DFT results

At the PBEsol level, the Zn_Ni defect (site 2 of 2) in CoNi3Si8 [Pmmm, #47] (1 in every 6 substituted) shows a near-Fermi-level density of states (DOS, window half-width ≈ 0.4 eV) of 0.293 states/eV per atom.
According to PBEsol, the (010) surface of TiTaAl4 [Amm2, #38] (3.9 Å slab) has a workfunction of 4.25 eV.
According to PBEsol, CsCl-type LiAg [Pm-3m, #221] has a near-Fermi-level density of states (DOS, window half-width ≈ 0.4 eV) of 0.270 states/eV per atom.
At the SevenNet-l3i5 (machine-learned potential) level, LaZn3Pt2 [P6/mmm, #191] shows an elastic constant C44 of 40.18 GPa, a highest phonon frequency at q = 0 for the cell used in the calculation of 210.9 cm^-1, a LaZn5–LaPt5 mixing energy (P6/mmm endmembers as reference) of -245.0 meV/atom, a Voigt-Reuss-Hill Poisson ratio ν_VRH of 0.365, a polycrystalline P-wave velocity of 3.953 km s⁻¹ and a polycrystalline transverse sound velocity of 1.823 km s⁻¹.
According to r2SCAN, a freestanding sheet of BAs [P63/mmc, #194] (layer count 3) has a calculated smallest direct gap of 0.234 eV. In the lab, bulk BAs (zinc blende, F-43m) shows a smallest direct gap of 4.12 eV (300 K, spectroscopic ellipsometry).
According to MS2, the As_Si defect in BC8 Si (1 in every 32 substituted) (remark: doubtful: it includes the strain energy of another functional's geometry) has a ΔE_sub of 0.39 eV.
According to PET-OMat-S (machine-learned potential), the V_As^{0} defect (site 4 of 6) in Ga5AlAs6 [Pm, #6] (vs. pure elements, 24 atoms/cell) has a formation energy of 2.88 eV.
According to PET-OMat-S (machine-learned potential), the (11-20) surface of WSiC2 [R3m] (4.6 Å film) has a surface energy γ of 1.96 J/m².
According to PBE, NbMoAlC [P-6m2] has an a-axis lattice constant of 3.077 Å and a lattice constant c of 13.65 Å.
At the PBEsol level, the (10-10) surface of Ti2CrN3 [P-3m1, #164] (5.1 Å slab) shows a net magnetization of 0.13 μB per atom.
At the MACE-MPA-0 (machine-learned potential) level, pyrite-type IrSe2 shows a formation energy per atom of -0.32 eV per atom.
According to SevenNet-0 (machine-learned potential), Pb substituting for Al (site 2 of 2) in Al2GaP3 [P3m1] (1 in 8) has a ΔE_sub of 2.44 eV.
According to r2SCAN, the (100) surface of InAl2Sb3 [Imm2, #44] (4.4 Å slab) has a mean NN distance of 2.653 Å, a slab thickness between the outermost nuclei of 2.814 Å and a minimum distance between any two atoms of 2.618 Å.
At the LDA level, the (11-20) surface of HgZnSSe [R3m] (8.3 Å film) shows a CBM depth below vacuum of 4.34 eV.
At the PBEsol level, WN2 [P63/mmc, #194] shows a calculated VBM–CBM gap of 1.26 eV.
At the GW (G0W0@PBE) level, InGaAl2N4 [Pm] shows a calculated VBM–CBM gap of 2.64 eV.
At the PBE+D3(BJ) level, a sheet of MoSSe [Imm2] (2 layers) shows a valence band maximum below the vacuum level of 5.18 eV.
At the MACE-MPA-0 (machine-learned potential) level, Al4PSbAs2 [I-4, #82] shows a cell volume per atom of 23.9 A^3/atom.
According to HSE06@PBE, the (110) surface of anatase HfO2 (5.7 Å slab) has a CBM depth below vacuum of 2.58 eV. In experiments on HfO2 (phase not stated), the electron affinity is 2.5 eV.
According to r2SCAN, cubic NbN has a near-Fermi-level density of states (DOS, window half-width ≈ 0.4 eV) of 0.442 states/eV per atom.
According to PBE, a slab cut parallel to the (110) plane of AuPt (≈8-Å-thick layer) has a workfunction of 5.45 eV.
According to LDA, MnRhP4 [P2/m] has a near-Fermi-level density of states (DOS, window half-width ≈ 0.4 eV) of 0.315 states/eV per atom, a spin polarization near the Fermi level of -6.73 % and a largest atomic spin magnetic moment of 0.091 μB.
According to PBEsol, the (110) surface of TiGeSi [F222, #22] (4.2 Å slab) has a surface energy γ of 1.94 J/m².
According to PBE, the (11-20) surface of ZrMoN2 [P-6m2, #187] (4.5 Å slab) has a surface energy γ of 1.53 J/m².
At the PBEsol level, a neutral Zr vacancy in ZrWC [P3m1] (27-atom cell) shows a near-Fermi-level density of states (DOS, window half-width ≈ 0.4 eV) of 0.552 states/eV per atom.
At the r2SCAN level, TiCrC2 [R-3m] shows a near-Fermi-level density of states (DOS, window half-width ≈ 0.4 eV) of 0.562 states/eV per atom.
According to PBEsol, the N_C defect in Ga2CO [P3m1, #156] (1 in every 9 substituted) has a ΔE_sub of -2.26 eV.
At the rSCAN level, a neutral O vacancy (site 2 of 4) in W2ReO9 [Cmmm] (24-atom cell) shows a near-Fermi-level density of states (DOS, window half-width ≈ 0.4 eV) of 0.307 states/eV per atom.
According to HSE06@PBE, the Sb_Ge defect in melilite-type Ba2ZnGe2O7 (1 in every 4 substituted) has a calculated largest spacing between adjacent energy levels near the Fermi level of 2.238 eV, a calculated energy separation between the highest filled and lowest empty states of 1.463 eV, a total magnetic moment per cell of 1 μB and a largest atomic spin magnetic moment of 0.143 μB.
At the HSE06 level, the Au_Mn defect in ilmenite-type MnGeO3 [R-3, #148] (1 in every 8 substituted) shows a calculated largest spacing between adjacent energy levels near the Fermi level of 2.018 eV, a calculated energy separation between the highest filled and lowest empty states of 0.885 eV, a total magnetic moment per cell of 4 μB and a largest atomic spin magnetic moment of 4.574 μB.
According to MACE-MPA-0 (machine-learned potential), the V_Si^{0} defect in TiSi2O6 [C222, #21] (vs. pure elements, 36 atoms/cell) has a formation energy of 12.97 eV.
At the PBE level, the (100) surface of ordered Al0.5Ga0.5As [P-4m2, #115] (14.3 Å slab) shows a calculated smallest direct gap of 1.163 eV.